1T-hafnium(IV) sulfide, (0001)-plane biaxial strain: +1.5% / DFT (r2SCAN) / CBM effective mass 0.67 m0
Y2ScInN4 (Pmmm), +4.5% shear strain between [100] and [010] / TPSS / CBM effective mass 0.20 m0
orthorhombic PbV3O8 (Cmmm) / MACE-MPA-0 (machine-learned potential) / Hill shear modulus 81.79 GPa / E_VRH 214.6 GPa
cubic ordered Hf0.25Zr0.75Se2 (P-43m) / HSE06@PBE / theoretical electronic band gap 1.50 eV
Pb2Si4C3Ge3 (P3m1), on the lattice of Sn2Si4C3Ge3 / rev-vdW-DF2 / electronic density of states near the Fermi level (within about 0.4 eV) 0.258 states/eV per atom
trigonal Au3In4Sn2 (P-3m1), P-3m1 configuration, 33% heteroatomic pairs / DFT (LDA) (remark: doubtful: it includes the strain energy of another functional's geometry) / formation energy from the elements -0.22 eV/atom
monoclinic Ti2IrPtSi4 (Pm), (100)-plane biaxial strain: -3% / SCAN / cell volume per atom 13.6 Å³ per atom
tetragonal ScNbO4 (scandium orthoniobate) (P-4m2) / r2SCAN+D3(BJ)-ATM / theoretical electronic band gap 2.29 eV [lab value: ScNbO4 (monoclinic wolframite-type, P2/c): band gap 4.8 eV (powder, UV-vis diffuse reflectance)]